monoclinic HfSi (space group C2/c, monoclinic)
functional: r2SCAN meta-GGA
volume: 16.9 Å³/atom
measured: HfSi (Pnma): volume = 16.97 Å³/atom (diffraction)

monoclinic Ge7S2Se2Te3 (space group Cm, monoclinic), neutral Vac_{Se} defect (site 1 of 2), 56-atom supercell, referenced to the pure elements
functional: r2SCAN meta-GGA
formation energy: 2.28 eV